First-principles data

compound  space group  method  volume per atom [Å³/atom]  observed
C14 FeBe2  P63/mmc  r2SCAN  9  volume = 8.84 Å³/atom (diffraction)
PbF3  P42/mcm  HSE06+D3  16  -
monoclinic intermetallic CoNi₃Pt₂  Pm  r2SCAN  12  -
orthorhombic Ag1 Ba3 I1 O7  Cmcm  r2SCAN  16  -
rhombohedral Fe₃O₄ (iron oxide)  R-3m  r2SCAN+U+rVV10  11  Fe3O4 (Fd-3m): volume = 10.56 Å³/atom (diffraction)
tetragonal Ga26 K1 Nb1 O5 Ti9  I4mm  r2SCAN  15  -
orthorhombic In1 N4 Sb1 Zn2  Pmn2₁  r2SCAN+rVV10  13  -
orthorhombic MgTe (magnesium telluride)  Cmcm  HSE06+D3  34  MgTe (P63mc): volume = 33.00 Å³/atom (diffraction)
tetragonal KTlIn₂Se₄ (potassium thallium indium selenide)  P4/mcc  r2SCAN+rVV10  28  -
tetragonal Zr₂NbN₃ (zirconium niobium nitride)  I4/mmm  r2SCAN  12  -
triclinic S5 Sb1 Se1  P1  r2SCAN+rVV10  28  -
LiTa4B5  Cmcm  r2SCAN  11  -
rhombohedral Ge1 Hf1 O3  R-3  r2SCAN  16  -
AgCu2PSe4  I-42m  r2SCAN  22  -
triclinic LiVO(PO₄)  -  r2SCAN+U  11  -
monoclinic BaCu₂O₄ (barium copper oxide)  C2/m  r2SCAN  16  -
tetragonal intermetallic MgZrAl₂  P4/mmm  r2SCAN  18  -
hexagonal SrFeO₃ (strontium iron oxide)  P6₃/mmc  r2SCAN+U  12  -
chalcopyrite In₀.₅Ga₀.₅As  -  r2SCAN  25  -
cubic intermetallic MnPd₇  Fm-3m  r2SCAN  15  -
hexagonal Ta₂NbB₆ (tantalum niobium boride)  P6/mmm  r2SCAN  9  -
triclinic Sn₈W₈O₃₃ (tin tungsten oxide)  P1  r2SCAN+U  14  -
hexagonal Zr₂AuC (zirconium gold carbide)  P6₃/mmc  r2SCAN  17  -
CuZrTiO5  P212121  r2SCAN+U+rVV10  11  volume = 11.01 Å³/atom (295 K, diffraction)
monoclinic WO₃  P2₁/c  r2SCAN  13  volume = 13.22 Å³/atom (diffraction)
cubic Li₃GaN₂ (lithium gallium nitride)  Ia-3  r2SCAN  9  volume = 9.20 Å³/atom (diffraction)
orthorhombic Al1 As3 Cu2 Se2 Si2  Imm2  HSE06  21  -
rhombohedral Cu₃Pd₁₂SnS₇ (copper palladium tin sulfide)  R3m  r2SCANh  16  -
tetragonal Ta₆RhS₂ (tantalum rhodium sulfide)  I4/mmm  rev-vdW-DF2  17  -
NaYZrSbBr  I4/mmm  r2SCAN  27  -
monoclinic Cu3 Mn2 O4 S3 Sr3  P2  r2SCAN+U  16  -
Ba3AlHO4  I4/mcm  r2SCAN+rVV10  16  Ba3AlHO4 (Pnma): volume = 17.20 Å³/atom (293 K, diffraction)